r2SCAN predicts that scheelite-type barium molybdate (-1.5% biaxial strain parallel to (001)) has a cell volume per atom of 16.5 Å³ per atom. Experimentally, unstrained BaMoO4 (I41/a) has a volume of 16.67 Å³/atom (298 K, diffraction).
PBEsol gives Na3Ca3AsSb2 in P-62m a heat of formation of -0.81 eV/atom.